{"compound": "MnTe2", "space_group": "P-3m1", "method": "LDA", "remark": "without LO-TO splitting", "highest zone-center phonon [cm⁻¹]": 237, "measured": "MnTe2 (Pa-3): highest zone-centre phonon 183 cm⁻¹ (single crystal, polarised Raman scattering)"}
{"compound": "AlRuY2", "space_group": "P4/mmm, #123", "method": "MACE-MPA-0 (machine-learned potential)", "remark": "without LO-TO splitting", "highest zone-center phonon [cm⁻¹]": 208}
{"compound": "MgSc2O4", "space_group": "R3m, #160", "method": "rigid-ion Morse (force field)", "remark": "without LO-TO splitting", "highest zone-center phonon [cm⁻¹]": 867}
{"compound": "Ag2LaZn", "space_group": "R-3m, #166", "system": "at the lattice parameters of MgLaAg2", "method": "HSE06", "remark": "without LO-TO splitting", "highest zone-center phonon [cm⁻¹]": 134}
{"compound": "Al2GaIn3N6", "space_group": "P3m1, #156", "method": "r2SCAN+D3(BJ)-ATM", "remark": "without LO-TO splitting", "highest zone-center phonon [cm⁻¹]": 811}
{"compound": "Sn2ZrS2Se4", "space_group": "P3m1, #156", "method": "rVV10", "remark": "without LO-TO splitting", "highest zone-center phonon [cm⁻¹]": 295}
{"compound": "ZnW6Si", "space_group": "Pm-3, #200", "method": "HSE06", "remark": "without LO-TO splitting", "highest zone-center phonon [cm⁻¹]": 318}
{"compound": "Sc2NS", "space_group": "R-3m, #166", "method": "SevenNet-l3i5 (machine-learned potential)", "remark": "without LO-TO splitting", "highest zone-center phonon [cm⁻¹]": 520}
{"compound": "H4FeO2Br2", "space_group": "C2/m, #12", "method": "SevenNet-0 (machine-learned potential)", "remark": "doubtful: it relaxed to a cell whose proportions differ from the given one's by over 8%; without LO-TO splitting", "highest zone-center phonon [cm⁻¹]": 3506}
{"compound": "HgCdSSe", "space_group": "P3m1, #156", "method": "r²SCAN", "remark": "without LO-TO splitting", "highest zone-center phonon [cm⁻¹]": 282}
{"compound": "SnSr6GeNF", "space_group": "F-43m, #216", "system": "at the lattice parameters of Sr6SnPbNF", "method": "SevenNet-0+D3(BJ) (machine-learned potential)", "remark": "without LO-TO splitting", "highest zone-center phonon [cm⁻¹]": 343}
{"compound": "AuY", "space_group": "Cmcm, #63", "system": "at the lattice parameters of YPd", "method": "r²SCAN", "remark": "without LO-TO splitting", "highest zone-center phonon [cm⁻¹]": 187}
{"compound": "HfZnN2", "space_group": "R-3m, #166", "method": "PET-OMat-S (machine-learned potential)", "remark": "without LO-TO splitting", "highest zone-center phonon [cm⁻¹]": 787}
{"compound": "CaMg5Se6", "space_group": "C2/m", "system": "at 2 GPa", "method": "PBEsol", "remark": "without LO-TO splitting", "highest zone-center phonon [cm⁻¹]": 324}
{"compound": "NiCu3Ag2", "space_group": "P-3m1", "method": "PET-OMat-S (machine-learned potential)", "remark": "without LO-TO splitting", "highest zone-center phonon [cm⁻¹]": 262}
{"compound": "SnSeTe", "space_group": "P-3m1, #164", "method": "rVV10", "remark": "without LO-TO splitting", "highest zone-center phonon [cm⁻¹]": 151}
{"compound": "AgBaSi3", "space_group": "I4mm, #107", "method": "PBEsol", "remark": "without LO-TO splitting", "highest zone-center phonon [cm⁻¹]": 332}
{"compound": "Zn2SeTe", "space_group": "R3m, #160", "system": "(0001) in-plane biaxial strain of +2%", "method": "PBEsol", "remark": "without LO-TO splitting", "highest zone-center phonon [cm⁻¹]": 211}
{"compound": "CuBa3N2O", "space_group": "P4/mmm, #123", "method": "PBEsol", "remark": "without LO-TO splitting", "highest zone-center phonon [cm⁻¹]": 656}
{"compound": "lithium metasilicate", "space_group": "Cc, #9", "method": "PBEsol", "remark": "without LO-TO splitting", "highest zone-center phonon [cm⁻¹]": 1005}
{"compound": "magnesium zirconate", "space_group": "R32, #155", "method": "r²SCAN", "remark": "without LO-TO splitting", "highest zone-center phonon [cm⁻¹]": 743}
{"compound": "GaBiF6", "space_group": "R-3, #148", "system": "(11-20) in-plane biaxial strain of -0.5%", "method": "PBEsol", "remark": "without LO-TO splitting", "highest zone-center phonon [cm⁻¹]": 573}
{"compound": "ZrAg3LiSe4", "space_group": "P-43m, #215", "method": "r²SCAN", "remark": "without LO-TO splitting", "highest zone-center phonon [cm⁻¹]": 257}
{"compound": "Al3InP3As", "space_group": "Pmm2, #25", "system": "+1.5% equibiaxial strain in (001), other strain components zero", "method": "r²SCAN", "remark": "without LO-TO splitting", "highest zone-center phonon [cm⁻¹]": 433}